DFT results

[ωB97X] CaSc2O4 in Pnma: calculated minimum direct band gap = 10.47 eV
[rev-vdW-DF2] TeAsBr in P3m1, at the lattice parameters of TeAsI: calculated minimum direct band gap = 1.063 eV
[M05] tetradymite-type Sb2SeTe2, strained +3.6% in shear between [1-100] and [0001]: calculated minimum direct band gap = 1.087 eV; vs experimental value: unstrained Sb2SeTe2 (R-3m): band gap = 0.34 eV (296 K, optical transmission)
[GW (G0W0@r2SCAN)] Hf3SnO8 in Cmmm: calculated minimum direct band gap = 3.666 eV